First-principles data

ThHfO4 in I4_1/amd | HSE06 | computed E_gap: 5.50 eV
LaCrSe3 in Pnma | HSE06 | computed E_gap: 0.60 eV
CsFeF5 in P4/mmm | r²SCAN+U | computed E_gap: 1.70 eV
KNaPdAs2 in Cmcm | HSE06 | computed E_gap: 1.31 eV
Na2TlSb in Fm-3m | HSE06 | computed E_gap: 0.78 eV
InCl in Pnma | HSE06 | computed E_gap: 1.71 eV
Mg3BN3 in P4/mmm | r²SCANh | computed E_gap: 1.31 eV
KBOS in Cmc2_1 | HSE06 | computed E_gap: 4.06 eV
RbBr3 in R-3m | HSE06 | computed E_gap: 3.19 eV
KLaOsO6 in P312 | HSE06 | computed E_gap: 2.59 eV
Co2SeCl2 in I-4m2 | r²SCAN | computed E_gap: 1.27 eV
SiClF3 in R3m | DD-r²SCANH | computed E_gap: 11.85 eV
NaSbTeSe in Pm | HSE06+D3 | computed E_gap: 0.29 eV
V2SiO7 in C2 | PBE | computed E_gap: 2.93 eV
Zn2SiS4 in I-42m | HSE06 | computed E_gap: 4.20 eV
Rb4Fe3Cl12 in I4/mmm | HSE06 | computed E_gap: 1.94 eV
Cs2TlLuF6 in Fm-3m | HSE06 | computed E_gap: 5.92 eV
Li4MgSe3 in Imm2 | HSE06 | computed E_gap: 3.99 eV
TlTaO2I2 in P4/mmm | HSE06 | computed E_gap: 2.39 eV
TlThF5 in P-1 | r²SCAN | computed E_gap: 5.09 eV
InAlSe3 in R3m | HSE06 | computed E_gap: 1.80 eV
AgGaP2Se6 in P-31c | HSE06 | computed E_gap: 1.44 eV [measured: AgGaP2Se6 (α, orthorhombic, Pbca): band gap 2.6 eV]
Cs2SeBr6 in P-3m1 | G0W0 with spin-orbit coupling | computed E_gap: 3.38 eV
CuAlS2 in P3m1 | HSE06 | computed E_gap: 2.38 eV [measured: CuAlS2 (chalcopyrite, I-42d): band gap 3.49 eV]
Ba2La2Cu2ZnSiO10 in Aea2 | HSE06 | computed E_gap: 3.00 eV
Li2SiF6 in P-31m | HSE06 | computed E_gap: 11.21 eV
PtS2 in Fd-3m | HSE06 | computed E_gap: 2.11 eV [measured: PtS2 (P-3m1): band gap 0.7 eV (powder, quoted from Hulliger)]
scheelite-type AgReO4, start: r²SCAN | GW (G0W0@r²SCAN) | computed E_gap: 4.10 eV
WOF2 in Ima2 | r²SCAN+rVV10 | computed E_gap: 0.47 eV
CsAuHg in P4/nmm | HSE06 | computed E_gap: 0.17 eV
Mg5Ag9Ga6 in I-4 | PBE | computed E_gap: 0.00 eV
KMn4AsTe3 in Amm2 | HSE06 | computed E_gap: 2.05 eV